Computed values

WC predicts that trigonal H2CdO2 (No. 164) ((0001) biaxial strain, ε = -1%) has a theoretical band gap of 1.61 eV. In the lab, H2CdO2 (P-3m1) shows a band gap of 4.45 eV (nanostructure, 40 nm, optical absorption). vdW-DF-C09 gives cubic LuGe2TaO6 (No. 225) a theoretical band gap of 1.15 eV. DFT-r2SCAN predicts that monoclinic ordered Ge0.5Si0.5O2 (No. 4) has a theoretical band gap of 4.98 eV. HSE06@PBE gives orthorhombic SrGe6N8 (No. 44) (using the SrSi6N8 cell parameters) a theoretical band gap of 4.09 eV. DFT-PBE predicts that trigonal ordered Cd0.5Zn0.5S (No. 156) has a theoretical band gap of 1.31 eV. HSE06@PBE gives trigonal ordered ZnS0.5Te0.5 (No. 156) (under 1.5 GPa) a theoretical band gap of 1.04 eV. In the lab, ZnS0.5Te0.5 (alloy) at ambient pressure shows a band gap of 2.36 eV. DFT-PBEsol predicts that trigonal Ga6AsN5 (No. 157) ((0001) biaxial strain, ε = +2.4%) has a theoretical band gap of 0.86 eV. SCAN predicts that an atomically thin sheet of WTe2 (tungsten ditelluride) has a theoretical band gap of 1.20 eV. DFT-HSE06 gives HfZr3O8 (P-42m) (-3% biaxial strain in the (110) plane, other dimensions held) a theoretical band gap of 5.73 eV. GW (G0W0@PBEsol) predicts that alpha-GeSe (Pnma) (-4.5% uniaxial strain along [001]) has a theoretical band gap of 0.70 eV. Experimentally, unstrained GeSe (Pnma) has a band gap of 1.2 eV (optical). PW91 gives cubic Ni3Ga (No. 221) a theoretical band gap of 0.00 eV. Experimentally, it has a band gap of 0 eV (Cu3Au type, a metal, no gap). DFT-PBE gives hexagonal Zr2Fe3Ge (No. 194) (+1% [0001] uniaxial strain) a theoretical band gap of 0.00 eV. DFT (LDA) gives trigonal Al3As2Bi (No. 156) (using the Al3As2Sb cell parameters) (remark: doubtful: the gap is so narrow that the bands may be crossed or inverted) a theoretical band gap of 0.12 eV. HSE06@PBE predicts that nitratine (sodium nitrate) (No. 167) ((0001) biaxial strain, ε = +1.5%) has a theoretical band gap of 5.21 eV. HSEsol gives ScInAlN3 (P3m1) a theoretical band gap of 2.07 eV. DFT (LDA) predicts that trigonal GeSc4Te7 (No. 164) has a theoretical band gap of 0.40 eV.